According to PET-MAD-S 1.6 (machine-learned potential), ZnCaFr2I6 (space group P-3m1) has an elastic modulus C44 of 3.70 GPa and a polycrystalline Poisson's ratio ν (Hill average) of 0.254.

At the DFT (PBEsol) level, PtRu2Nb (space group P4/mmm) shows a Debye characteristic temperature from elastic data of 478.6 K.

At the DFT (PBEsol) level, TiTe4 (space group P4/mcc) shows a mean atomic volume of 27.7 A^3/atom.

At the r2SCAN+rVV10 level, lithium silicofluoride (Li2SiF6) (space group P-31m) shows a calculated Eg of 9.81 eV.

At the PET-OMAD-S+D3(BJ) (machine-learned potential) level, ordered SiS0.5Se1.5 (space group Cm) (remark: doubtful: it relaxed to a cell whose proportions differ from the given one's by over 8%) shows a bulk modulus B0 of 20 GPa.

According to MACE-MPA-0+D3(BJ) (machine-learned potential), ScLaO4 (space group Cm) has a maximum zone-centre vibrational frequency of the computational cell of 819.7 1/cm.

At the DFT (r2SCAN) level, SnHgCu2STe3 (space group Cm) (external pressure of 3 GPa) shows an electronic density of states near the Fermi level (within about 0.2 eV) of 0.045 states/eV per atom.

At the DFT (PBEsol) level, OsTaLiGe (space group F-43m) shows a formation energy from the elements of -0.36 eV/atom.

According to DFT (PBEsol), GaAl3N4 (space group R-3m) (-0.75% uniaxial strain along [1-100]) has a calculated Eg of 3.01 eV. Experiment gives Al0.75Ga0.25N (alloy, wurtzite, P63mc) a band gap of 5.25 eV (film, 300 K, deep-UV photoluminescence).

At the r2SCAN+rVV10 level, Mo2TiWTe8 (space group Pmm2) (external pressure of 1.5 GPa) shows a mean atomic volume of 25.0 A^3/atom.

According to MACE-MPA-0 (machine-learned potential), CrSi2-type tantalum digermanide (strained +0.75% in shear between [0001] and [1-100]) has a lowest optical phonon frequency at Γ (imaginary shown as negative) of 104.0 1/cm.

At the WC level, SnCu (space group P6/mmm) shows an electronic density of states near the Fermi level (within about 0.2 eV) of 0.403 states/eV per atom.

At the hybrid DFT (HSE06) level, Ti2GeC MAX phase (space group P63/mmc) shows a lowest optical phonon frequency at Γ (imaginary shown as negative) of 98.97 1/cm.

At the DFT (r2SCAN) level, PtBa3O4 (space group I4/mmm) (under biaxial strain of +1% in the (001) plane, other dimensions fixed) shows a ΔE vs. the undeformed cell of 3.577 meV atom⁻¹ and a ⟨σ∥⟩ (tension positive) of 3.085 GPa.

At the DFT (r2SCAN) level, Bi2In2AuAg (space group F222) (remark: without LO-TO splitting) shows a top zone-centre optical mode of 148 1/cm.

At the SevenNet-0 (machine-learned potential) level, dipalladium silicide (Pd2Si) (space group P-62m) (remark: without LO-TO splitting) shows a top zone-centre optical mode of 324 1/cm.

According to DFT (PBEsol), Sc2SiS (space group R-3m) (remark: without LO-TO splitting) has a top zone-centre optical mode of 382 1/cm.

At the DFT (LDA) level, IrRbS2 (space group R-3m) (remark: without LO-TO splitting) shows a top zone-centre optical mode of 355 1/cm.

At the LC-ωPBE level, Ba2LaNbO6 (space group C2/m) (+2% uniaxial strain along [100], other dimensions held) shows a calculated Eg of 10.07 eV.

According to PET-MAD-S 1.6+D3(BJ) (machine-learned potential), Ga5N2P3 (space group R3m) has a formation energy from the elements of -0.36 eV/atom.

According to DFT (r2SCAN), Cu3RbTeSe (space group P3m1) has an electron effective mass of 0.37 m₀.

According to r2SCAN+D3(BJ)-ATM+SOC, HfPd2Ag (space group P4/mmm) has a formation energy from the elements of -0.43 eV/atom.

According to DFT (r2SCAN), wurtzite cadmium(II) selenide (space group P63mc) (strained +3.38% in shear between [1-100] and [0001]) (remark: without LO-TO splitting) has a top zone-centre optical mode of 184 1/cm.

According to DFT (PBEsol), CoCu7 (space group Fm-3m) (with the lattice vectors of Rh7Co) (remark: without LO-TO splitting) has a top zone-centre optical mode of 175 1/cm.

According to CHGNet 0.3.0 (machine-learned potential), NiSrSi (space group P4/nmm) (-0.5% (001) biaxial strain) (remark: doubtful: it relaxed to a cell whose proportions differ from the given one's by over 8%) has a mean atomic volume of 23.2 A^3/atom.

According to BEEF-vdW, CuNiRh (space group P4mm) has an electronic density of states near the Fermi level (within about 0.2 eV) of 1.259 states/eV per atom, a near-EF spin polarization of -37.60 % and a maximum atom-resolved spin moment of 0.718 μ_B.

According to DFT (r2SCAN), Cd3In2GaAs3S3 (space group Cm) has a formation energy from the elements of -0.61 eV/atom.

At the DFT (PBEsol) level, silver zinc phosphate (AgZnPO4) (space group I-4) (under biaxial strain of +1.6% in the (001) plane, other dimensions fixed) shows a calculated Eg of 1.78 eV.

According to AM05, hexagonal tungsten monocarbide (space group P-6m2) (+3% (11-20) biaxial strain) has a lowest optical phonon frequency at Γ (imaginary shown as negative) of 518.5 1/cm.

At the DFT (r2SCAN) level, Mn2Hg2STe3 (space group R3m) shows a formation energy from the elements of -0.40 eV/atom.

According to DFT (PBEsol), Zn2Pt3La (space group P6/mmm) has a formation energy from the elements of -0.82 eV/atom.

According to HISS, PdRu5Si4 (space group P4/mmm) (with the lattice vectors of Ru5GeSi4) has a calculated Eg of 0.00 eV.